Calculated properties

[r2SCAN] orthorhombic Zr5TiN6 [Pmmm]: volume = 11.7 A^3/atom
[LDA] rhombohedral TlMnO3 [R3c] (remark: doubtful: it includes the strain energy of another functional's geometry): ΔHf = -1.42 eV per atom
[MACE-MPA-0 (machine-learned potential)] orthorhombic HfNiSi2 [Pmn21], [100] axis strained uniaxially by -0.75%: volume = 14.0 A^3/atom
[PET-OMAD-S (machine-learned potential)] monoclinic ordered Sc0.6Al0.4N [C2/m], [100] axis strained uniaxially by +0.75%: volume = 10.1 A^3/atom
[PBE] InGa2PAs2 [P3m1], +3% uniaxial strain along [11-20] (remark: without LO-TO splitting): highest-frequency Γ mode without LO–TO splitting = 310 cm-1
[PBE] trigonal ZrTaNb4N6 [P3m1]: density of states within about 0.4 eV of the Fermi energy = 0.246 states/eV per atom
[SCAN] NbOBrI, freestanding sheet, ε_biax = -1.5% in plane: E_vac − E_VBM = 5.64 eV
[revPBE] tetragonal PbSrHf2O6 [I-42m] (remark: doubtful): directionally averaged hole effective mass (harmonic mean) = 1.971 m₀
[PBEsol] rhombohedral Na2TaOsO6 [R-3]: density of states within about 0.2 eV of the Fermi energy = 0.426 states/eV per atom
[AM05] orthorhombic MgGaAlO4 [Imma], +3% biaxial strain parallel to (001), zero out-of-plane strain: directionally averaged hole effective mass (harmonic mean) = 1.661 m₀
[PBEsol] NbVO4 [I41md]: density of states within about 0.4 eV of the Fermi energy = 0.406 states/eV per atom, electron spin polarization in an energy window around EF = 76.56 %, maximum site-projected spin moment = 1.621 μB
[MACE-MPA-0 (machine-learned potential)] CoNi4Si10 [R-3m]: elastic stiffness coefficient c44 = 50.30 GPa
[PBEsol] orthorhombic ordered Sn0.25Ge0.25Si0.5O2 [Imm2], P = 5 GPa: theoretical smallest valence-to-conduction band gap at the same k-point = 2.758 eV
[MACE-MPA-0 (machine-learned potential)] orthorhombic TaNb2P3 [Immm]: ΔHf = -0.55 eV per atom
[r2SCAN] tetragonal KBiHf2O6 [P4/mmm]: volume = 13.7 A^3/atom
[PBEsol] Cr3C [Pnma]: volume = 9.4 A^3/atom
[PBEsol] hexagonal MnCo [P-6m2]: density of states within about 0.2 eV of the Fermi energy = 1.283 states/eV per atom, average Fermi velocity = 3.202 10⁵ m/s
[PBE] SrBaTi2O6 [Fm-3m]: a-axis lattice constant = 7.966 Å, ρ = 5.475 g cm⁻³, avg. NN distance rNN = 2.156 Å
[PET-MAD-S 1.6 (machine-learned potential)] monoclinic Cr3Ru3P2 [Pm]: volume = 12.6 A^3/atom
[GFN1-xTB (tight binding)] monoclinic ordered Ga0.75Al0.25As [Cm], (010)-plane biaxial strain: -1.5%: volume = 23.0 A^3/atom
[PET-OMat-S (machine-learned potential)] rock-salt LuSe [Fm-3m]: volume = 22.4 A^3/atom; vs experimental value: volume = 21.67 Å³/atom (diffraction)
[MACE-MPA-0 (machine-learned potential)] orthorhombic MgCrF4 [Cmmm]: frequency of the lowest Γ-point optical mode (negative values denote imaginary frequencies) = -196.5 cm-1
[PET-OMat-S (machine-learned potential)] MnPtNi6 [P4/mmm] (remark: without LO-TO splitting): highest-frequency Γ mode without LO–TO splitting = 272 cm-1
[PBEsol] tetragonal ordered Ni3Ge0.5Si0.5 [P4/mmm], (001)-plane biaxial strain: -3%: ΔE vs. the undeformed cell = 21.56 meV/atom, mean in-plane normal stress in the tension-positive convention = -11.73 GPa
[MS2] ZrTaSi2 [P21/m], -2.4% uniaxial strain along [001]: density of states within about 0.2 eV of the Fermi energy = 0.443 states/eV per atom
[PBE] monoclinic CaZn5O6 [Cm]: theoretical smallest valence-to-conduction band gap at the same k-point = 1.144 eV
[PBE+D3(BJ)] 3R-tungsten disulfide [R3m], (0001)-plane biaxial strain: -3.6%: a-axis lattice constant = 3.043 Å, c = 18.44 Å, ρ = 8.351 g cm⁻³, avg. NN distance rNN = 2.387 Å, minimum distance from W to its nearest neighbors = 2.386 Å, longest center-to-vertex distance in the W coordination polyhedron = 2.387 Å; vs experimental value: unstrained WS2 (3R, R3m): density = 7.73 g/cm³; unstrained WS2 (R3m): a = 3.158, c = 18.49 Å (diffraction)
[LDA] hexagonal H4NF [P63mc]: volume = 9.6 A^3/atom; vs experimental value: volume = 10.17 Å³/atom (diffraction)
[MACE-MPA-0+D3(BJ) (machine-learned potential)] cubic SrTiO3 [Pm-3m]: volume = 12.0 A^3/atom; vs experimental value: volume = 11.85 Å³/atom (diffraction)
[PBE] trigonal PbSnBi2 [P3m1] (remark: doubtful): average Fermi velocity = 5.730 10⁵ m/s
[r2SCAN] tetragonal Ba2SnTiO6 [P4/mmm] (remark: doubtful): conduction-band effective mass = 0.73 m₀
[HSE06] Cs2AgInCl6 double perovskite [Fm-3m]: theoretical band gap Eg = 2.44 eV